DFT results

Compound	Symmetry	System	Method	Estimated photon energy of 5d → 4f emission from trivalent cerium [eV]
GdKS2	R-3m	-	an estimate of Ce³⁺'s light (PBEsol ΔSCF and a learned potential's force constants, scaled to measurement)	2.45
K2TlGdI6	P21/c	-	an estimate of Ce³⁺'s light (PBEsol ΔSCF and a learned potential's force constants, scaled to measurement)	3.22
Al2O6Sr3	I4/mmm	-	an estimate of Ce³⁺'s light (r²SCAN+U ΔSCF and a learned potential's force constants, scaled to measurement)	1.63
Ba4Zr3O10	I4/mmm	-	an estimate of Ce³⁺'s light (PBEsol ΔSCF and a learned potential's force constants, scaled to measurement)	3.37
Ca2O4Zr	Pbca	-	an estimate of Ce³⁺'s light (PBEsol ΔSCF and a learned potential's force constants, scaled to measurement)	2.70
Lu2O4Sr	Pnma	site: Sr	an estimate of Ce³⁺'s light (r²SCAN+U ΔSCF and a learned potential's force constants, scaled to measurement)	2.74
Sr2La2O5	Cmce	-	an estimate of Ce³⁺'s light (r²SCAN+U ΔSCF and a learned potential's force constants, scaled to measurement)	2.26
La3O6Y	R-3	-	an estimate of Ce³⁺'s light (PBEsol ΔSCF and a learned potential's force constants, scaled to measurement)	2.99
B2Ba2ClO6Y	P21/m	-	an estimate of Ce³⁺'s light (r²SCAN+U ΔSCF and a learned potential's force constants, scaled to measurement)	3.08
CaGeO8P2	C2/c	-	an estimate of Ce³⁺'s light (r²SCAN+U ΔSCF and a learned potential's force constants, scaled to measurement)	3.85
Ga2O4Sr	P21/c	-	an estimate of Ce³⁺'s light (PBEsol ΔSCF and a learned potential's force constants, scaled to measurement)	2.87
Ba2O6SrTe	R-3	-	an estimate of Ce³⁺'s light (r²SCAN+U ΔSCF and a learned potential's force constants, scaled to measurement)	2.95